Calculated properties

Zn6Se3Te2S in P1 was studied in MACE-MPA-0 (machine-learned potential), where its bulk modulus equals 60 GPa. Within HSE06+D3(BJ), a neutral vacant Bi site (Va_{Bi}) in Na3BiO4 in P2/c (32 atoms per supercell) (remark: doubtful) is found to have a theoretical widest gap near the Fermi level of 0.776 eV. When undoped Na3BiO4 (monoclinic, P2/c) is measured, the band gap is 2.61 eV (powder). Within DFT-PBEsol, Ga3AlAs3Sb in Pmm2 is found to have a volume of 24.1 Å³/atom. Within PBE+D3, a two-dimensional crystal of ordered GaSe0.5S0.5 in P-3m1 (3-layer-thick film) (remark: doubtful) is found to have an electron affinity of 4.28 eV. Within HSE06@PBE, ordered In0.5Ga0.5S in R3m is found to have a theoretical band gap of 1.64 eV. Within revTPSS, ZrSe2 in P21/c is found to have a theoretical widest gap near the Fermi level of 0.292 eV and a theoretical gap between filled and empty levels of 0.292 eV. In the lab, ZrSe2 (phase not stated) shows a band gap of 1.2 eV (single crystal, 298 K, indirect, E perpendicular to c, optical transmission). A Si substitutional on N (Si_{N}) in Ca2NH in P-3m1 (1-in-9 replacement) was studied in RPBE+D3 (remark: doubtful: it includes the strain energy of another functional's geometry), where its substitution energy equals 4.26 eV. The (111) surface of Ag in Fm-3m (11.7 Å film) was studied in PET-OMAD-S (machine-learned potential), where its surface energy equals 0.98 J/m2. In the lab, Ag (Fm-3m) shows a mean surface energy of 1.14 J/m². the B1 CsCl(0 0 1) surface (film thickness 6.9 Å) was studied in r2SCAN+D3(BJ), where its ionization potential equals 6.07 eV. As measured, CsCl (Pm-3m) has an ionisation energy of 7.71 eV (photoelectric threshold). the GaP(1 1 0) surface (film thickness 5.8 Å) was studied in DFT-PBEsol, where its mean distance to the nearest neighbour equals 2.335 Å, its distance between the film's outermost nuclei equals 4.269 Å and its shortest distance between two atoms equals 2.319 Å. A two-dimensional crystal of WMoS3Se in Pm (1 ML) was studied in PBE+D3(BJ), where its formation energy equals -0.79 eV/atom. rocksalt RbF in Fm-3m was studied in DFT-PBE, where its lattice constant a equals 5.740 Å. Experiment gives it a = 5.652 Å (cubic NaCl). Within DFT-r2SCAN, the Nb5CN4(0 0 1) surface in I4/m (film thickness 4.4 Å) is found to have a work function of 3.02 eV. A neutral vacant Hf site (Va_{Hf}) in ordered Hf0.5Zr0.5 in P-6m2 (36 atoms per supercell) was studied in DFT-PBE, where its density of states within about 0.4 eV of the Fermi level equals 1.050 states/eV per atom. the ordered GeS0.75Se1.25(1 0 0) surface in C2 (film thickness 10.2 Å) was studied in DFT-PBE, where its electron affinity equals 4.33 eV. RbLuSe2 in R-3m was studied in DFT-PBE, where its lattice constant a equals 4.165 Å and its lattice constant c equals 23.93 Å. In the lab, RbLuSe2 (R-3m) shows a = 4.129, c = 23.614 Å (153 K, diffraction). Ge3Si3N8 in R3 was studied in DFT-r2SCAN, where its lattice constant a equals 9.366 Å and its lattice constant c equals 5.750 Å. Within revPBE+D3, CsRbCd2F6 in Fm-3m is found to have an electron effective mass of 0.41 m_e. the SnGe2S3(11-20) surface in P3m1 (film thickness 5.8 Å) was studied in DFT-HSE06, where its theoretical smallest direct gap equals 1.093 eV. Within DFT-PBEsol, the HfFe6Ge6(10-11) surface in P6/mmm (film thickness 7.5 Å) (remark: not the ground state) is found to have a work function of 4.65 eV. A neutral vacant O site (Va_{O}) (site 2 of 4) in SnGeSi2O8 in C2 (24 atoms per supercell) was studied in DFT-PBE, where its theoretical widest gap near the Fermi level equals 3.352 eV and its theoretical gap between filled and empty levels equals 3.352 eV. A W substitutional on Re (W_{Re}) in cubic ReO3 (1-in-8 replacement) was studied in DFT-r2SCAN (remark: doubtful: the k-mesh, or the interpolation on it, may be too coarse), where its density of states within about 0.4 eV of the Fermi level equals 0.219 states/eV per atom. Se substituting for P in InAlPSb in R3m (1 in 7) was studied in SevenNet-l3i5 (machine-learned potential), where its substitution energy equals -0.15 eV. BiTeF in P63mc was studied in r2SCAN+rVV10, where its theoretical widest gap near the Fermi level equals 1.258 eV and its theoretical gap between filled and empty levels equals 1.258 eV. Ga2Al4AsPSb4 in P3m1 was studied in SCAN (remark: doubtful: it includes the strain energy of another functional's geometry), where its energy of mixing from GaAl2PSb2 and GaAl2AsSb2 in the P3m1 structure equals -0.846 meV/atom. A neutral Sn vacancy in fluorite-type PtSn2 in Fm-3m (24-atom cell) was studied in DFT-r2SCAN (remark: doubtful), where its density of states within about 0.4 eV of the Fermi level equals 0.328 states/eV per atom. Within DFT-PBE, the B1 MnO(1 1 0) surface (film thickness 6.3 Å) (remark: not the ground state) is found to have a work function of 3.44 eV. Within DFT-PBEsol, the LaAgOS(1 0 0) surface in P4/nmm (film thickness 4.1 Å) is found to have an electron affinity of 3.11 eV. A neutral Ti interstitial (Ti_{i}) in hexagonal BaTiO3 (30 atoms per supercell) was studied in DFT (LDA) (remark: doubtful: the moment doesn't fit the electron count, so bands are partly filled on this k-mesh), where its net spin moment of the cell equals 1.257 μB and its largest spin moment on one atom equals 0.611 μB. A Si substitutional on Ga (Si_{Ga}) in SrGaAl2As in P3m1 (1-in-6 replacement) was studied in DFT-r2SCAN, where its density of states within about 0.4 eV of the Fermi level equals 0.210 states/eV per atom. The (100) surface of HgLiTe in Pnma (7.8 Å film) was studied in PET-OMAD-S (machine-learned potential) (remark: doubtful: the cells may differ in a second way, such as a distortion that only some of them made, so their differences needn't come from the stated change), where its surface energy equals 0.37 J/m2. Within DFT-PBE, CuSe2 in Pnnm (remark: doubtful: it includes the strain energy of another functional's geometry) is found to have a formation energy of -0.08 eV/atom. In the lab, it shows a formation enthalpy of -43.1 kJ/mol, or -0.149 eV per atom (at 298 K, by calorimetry).